compound  symmetry  case  method  remark  theoretical min. direct gap [eV]  observed
cubic perovskite SrZrO3  -  -  HSE06@PBE  -  5.585  -
SrGe6N8  Imm2  on the lattice of SrSi6N8  r2SCAN  -  3.621  -
ScGaSb2  #156  -  RPBE  -  0.616  -
CdCl2  #166  +2% biaxial strain in the (0001) plane, other dimensions held  HSE06@PBE  -  4.781  unstrained CdCl2 (R-3m): band gap = 6.4 eV (single crystal, near-normal-incidence reflectance)
WSTe  #187  on the lattice of ReSTe  LDA  doubtful: the gap is so narrow that the bands may be crossed or inverted  0.241  -
LaY3O6  #146  +2.4% biaxial strain in the (0001) plane  HSE06@PBE  -  5.772  -
HfZrTiO6  #156  -  GW (G₀W₀@PBE)  -  3.439  -
Ge2SbScTe5  P3m1  -  rVV10  -  0.439  -
MgZnO2  #156  +3% biaxial strain in the (0001) plane, other dimensions held  GLLB-SC  -  3.702  MgZnO2 (alloy, P63mc): band gap = 4.5 eV (film)
SrTiN2  #129  at 15 GPa  HSE06  -  1.713  SrTiN2 (P4/nmm) at ambient pressure: band gap = 1.63 eV (polycrystal, optical absorption edge)
MgCaCl4  -  two-dimensional structure  PBE  -  5.602  -
Sn4S2SeTe  Pm  -1.5% biaxial strain in the (001) plane, other dimensions held  HSE06@PBE  -  1.080  -
cubic LaAlO3  Pm-3m  -  rSCAN  -  4.096  LaAlO3 (R-3c): band gap = 5.6 eV (single crystal, optical measurement)
WZ AlAs  -  -  GW (G₀W₀@PBEsol)  -  2.512  AlAs (zincblende, F-43m): smallest direct gap = 3.14 eV (300 K, transmission)
TaVS5  Pmm2  -  PBEsol  doubtful: it relaxed to a cell whose proportions differ from the given one's by over 8%  0.485  -
ZnGaPS  R3m  -  HSE06@PBE  -  2.784  -
In3GaS4  #156  on the lattice of In3GaSe4  PBE0@PBE  -  1.772  -
zincblende ZnS  #216  -2% biaxial strain in the (111) plane  HSE06  -  2.973  unstrained ZnS (β, zincblende, F-43m): band gap = 3.84 eV
Sr3AsSb  Pm-3m  -  PBEsol  doubtful: the gap is so narrow that the bands may be crossed or inverted  0.144  -
Mg3CdTe4  #215  +1.12% shear strain between [001] and [110]  HSE06@PBE  -  2.472  Mg3CdTe4 (alloy, F-43m): band gap = 2.8 eV (film)
Hf2SnSiO8  #119  -1.5% biaxial strain in the (110) plane  HSE06@PBE  -  5.516  -
ScSbSe2Te  -  two-dimensional structure, +0.5% biaxial strain in its plane  PBEsol  -  0.634  -
ScAl2BN4  #38  -  PBE+D3(BJ)  -  0.691  -
2H-SnS2  #164  +1% uniaxial strain along [1-100]  HSE06  -  2.352  unstrained SnS2 (P-3m1): smallest direct gap = 2.88 eV (optical measurement)
PbHfO3  #87  -  PBEsol  -  2.255  PbHfO3 (perovskite, Pbam): band gap = 3.4 eV (optical measurement)
CdZnW2O8  P2  -  HSE06@PBE  -  4.779  -
Mo4S3Se4Te  #8  +1.6% uniaxial strain along [010]  PBE+D3(BJ)  -  1.090  -
MgZn4Se3Te2  R3m  -  PW91  -  0.720  -
NaNO3  R32  +6.75% shear strain between [1-100] and [0001]  PBE  -  3.351  -
B4As3Sb  #8  -2% biaxial strain in the (001) plane  HSE06@PBE  -  1.981  -
Y2InGaO6  #187  +3% biaxial strain in the (0001) plane  HSE06@PBE  -  4.230  -
TaO2F  #131  -2.4% biaxial strain in the (100) plane, other dimensions held  GLLB-SC  -  4.972  unstrained TaO2F (Pm-3m): optical gap = 4.1 eV (powder, diffuse reflectance)